First-principles data

Task: estimate the HSE06+D3 result for zinc-blende HgSe.
Answer: volume per atom 28.2 Å³/atom
As measured, HgSe (F-43m) has a volume of 27.98 Å³/atom (diffraction).

Q: What does AM05 give for zinc-blende ZnSe in F-43m?
A: The volume per atom is 22.6 Å³/atom.
In experiments on it, the volume is 22.55 Å³/atom (diffraction).

Q: What does HSE06+D3 give for L12 CrPt3?
A: The volume per atom is 14.3 Å³/atom.
When it is measured, the volume is 14.52 Å³/atom (diffraction).

Q: What does PET-OMATPES (a learned potential that was trained on r2SCAN), at its own relaxed structure and not DFT's give for Cr5 Ge3 in I4/mcm?
A: The volume per atom is 13.9 Å³/atom.

Q: What does HSE06+D3 give for B1 HfC?
A: The volume per atom is 12.2 Å³/atom.

Task: estimate the LDA result for orthorhombic SiSe2 in Ibam.
Answer: volume per atom 25.9 Å³/atom
Experimentally, it has a volume of 28.25 Å³/atom (diffraction).

Task: estimate the r2SCAN result for Li2 O3 Si1 in Cmc21.
Answer: volume per atom 9.8 Å³/atom
In experiments on it, the volume is 9.84 Å³/atom (diffraction).

Q: What does SCAN give for Ag7 P3 Pb1 S12 in P21/c?
A: The volume per atom is 21.7 Å³/atom.
Experiment gives Ag7 P3 Pb1 S12 (P21/c) a volume of 21.37 Å³/atom (293 K, diffraction).

Q: What does vdW-DF3-opt2 give for D03 Fe3Ga?
A: The volume per atom is 11.6 Å³/atom.
Measurements on Fe3Ga (Pm-3m) find a volume of 12.67 Å³/atom (diffraction).

Q: What does r2SCAN+rVV10 give for α-SrSiO3?
A: The volume per atom is 14.7 Å³/atom.
Experimentally, it has a volume of 14.92 Å³/atom (293 K, diffraction).

Task: estimate the B3LYP result for hexagonal La2O2S in P-3m1.
Answer: volume per atom 20.4 Å³/atom
Experimentally, it has a volume of 19.70 Å³/atom (diffraction).

Q: What does revTPSS give for rock-salt PrAs?
A: The volume per atom is 27.6 Å³/atom.
When PrAs (Fm-3m) is measured, the volume is 26.96 Å³/atom (diffraction).